Calculated properties

At the GGA-PBE level, S2SeTeZn4 (space group P1) (ordered P1 structure with 54% unlike-atom pairs) shows a ΔE_f of -0.66 eV atom⁻¹.
At the DFT-LDA level, a sheet of InGaTe2 shows a wavenumber of the lowest-lying optical phonon at the Brillouin zone centre (negative if imaginary) of 37.84 cm⁻¹.
According to r2SCAN meta-GGA, Ga3As2Sb (space group Pm) has a volume of 24.7 A^3/atom.
According to B3LYP, K2PtBr4 (space group P4/mmm) (+1.6% biaxial strain in the (001) plane) has a calculated bandgap of 3.11 eV.
According to DFT-LDA, LiF (space group Fm-3m) has an effective mass of electrons of 0.98 mₑ.
According to GGA-PBEsol, GeSi4 (space group R3m) (uniaxially strained by +3% along [0001]) has a volume of 20.9 A^3/atom.
At the GGA-PBEsol level, AuCu2Sn (space group F-43m) shows a ΔE_f of 0.04 eV atom⁻¹.
According to r2SCAN meta-GGA, Ta2W3N5 (space group Cm) (-1.5% biaxial strain in the (010) plane) has a cell length a of 12.39 Å, a cell length b of 2.925 Å, a c-axis lattice parameter of 5.700 Å, a mass per unit volume of 15.91 g/cm^3, a mean NN distance of 2.171 Å and a shortest Ta nearest-neighbour distance of 2.163 Å.
At the PET-OMat-S+D3(BJ) (machine-learned potential) level, 4H-ZnS (space group P63mc) (+1% biaxial strain in the (0001) plane) shows a strain energy E_s of 1.823 meV per atom and a mean in-plane stress (negative in compression) of 1.492 GPa.
According to DFT-LDA, AuBrClIn (space group Amm2) (remark: doubtful) has a DOS near E_F (about ±0.2 eV) of 0.050 states/eV per atom.
When CsPbI3 (Pnma) is measured, the bulk modulus is 14 GPa (powder, synchrotron XRD in a diamond anvil cell). According to PBE+D3(BJ), cubic cesium lead triiodide has a K_0 of 18 GPa.
At the SevenNet-l3i5 (machine-learned potential) level, O9SnSr3Ti2 (space group P4/mmm) ((001) in-plane biaxial strain of +4.5%, no out-of-plane cell relaxation) shows a strain energy E_s of 54.68 meV per atom and a mean in-plane stress (negative in compression) of 13.72 GPa.
According to GGA-PBE, WMoS2Se2 (space group P-6m2) (remark: doubtful: it includes the strain energy of another functional's geometry) has a ΔE_f of -0.75 eV atom⁻¹.
According to HSE06@PBE, CdMgS4Zn2 (space group P3m1) has a calculated direct band gap of 2.581 eV.
According to GGA-PBEsol, GeIn2O7Si (space group Cm) (biaxially strained by +1.6% in the (100) plane) has a longest Ge bond length in the first coordination shell of 1.772 Å and a strain component in the direction normal to (100) of -1.789 %.
According to SevenNet-0+D3(BJ) (machine-learned potential), gamma-indium monoselenide (uniaxially strained by -3% along [0001]) has a volume of 29.2 A^3/atom.
At the GGA-PBEsol level, AgAl4Ni3 (space group Cmmm) ((001) in-plane biaxial strain of +1.5%, no out-of-plane cell relaxation) shows a calculated bandgap of 0.00 eV.
According to GGA-PBEsol, AsGaInP (space group P3m1) (uniaxially strained by +2.25% along [0001]) has a strain energy E_s of 4.716 meV per atom and a uniaxial tensile stress (negative in compression) of 2.854 GPa.
At the GGA-PBE level, GePb7C7Sn (space group P3m1) shows a volume of 20.3 A^3/atom.
At the MACE-MPA-0 (machine-learned potential) level, CoNiCuAl3 (space group Pm) (-0.75% biaxial strain in the (010) plane) shows a volume of 12.1 A^3/atom.
According to B3LYP, Ge2Sc2Te5 (space group P-3m1) (uniaxial strain ∥ [1-100]: -4.5%, transverse dimensions constant) has a calculated bandgap of 1.13 eV.
According to MACE-MPA-0 (machine-learned potential), GaInS3 (space group R32) has a wavenumber of the lowest-lying optical phonon at the Brillouin zone centre (negative if imaginary) of 57.57 cm⁻¹.
According to r2SCAN meta-GGA, MoWTi2O8 (space group Cm) has a ΔE_f of -2.67 eV atom⁻¹.
Experimentally, unstrained Cu2O (Pn-3m) has a volume of 12.96 Å³/atom (diffraction). At the GGA-PBEsol level, copper(I) oxide (space group Pn-3m) (biaxially strained by -1.5% in the (001) plane) shows a volume of 12.6 A^3/atom.
According to GGA-PBEsol, Cd2S3Se2Zn3 (space group R3m) has a volume of 22.7 A^3/atom.
At the MACE-MPA-0 (machine-learned potential) level, TiCrCo4 (space group F-43m) shows a longitudinal sound speed in the polycrystalline material of 6.116 km/s, an isotropic aggregate V_S of 3.168 km/s and an elastic Debye temperature θ_D of 458.0 K.
At the GGA-PBE level, Ba4NiZn (space group F-43m) shows a ΔE_f of 0.01 eV atom⁻¹.
According to GGA-PBEsol, a two-dimensional structure of In2SSe (remark: doubtful) has an ionization energy of 6.29 eV.
At the r2SCAN meta-GGA level, scandium niobate (space group P-4m2) shows a volume of 10.6 A^3/atom.
According to AM05, B2ScTa (space group Pmn21) (uniaxial strain ∥ [010]: +1.5%, transverse dimensions constant) has a DOS near E_F (about ±0.2 eV) of 0.512 states/eV per atom.
According to HSE06@PBE, Al7As2N2P3 (space group Cm) (pressure: 1.5 GPa) has a calculated direct band gap of 1.657 eV.
According to rev-vdW-DF2, B5InN6 (space group P3m1) has a DOS near E_F (about ±0.4 eV) of 0.139 states/eV per atom.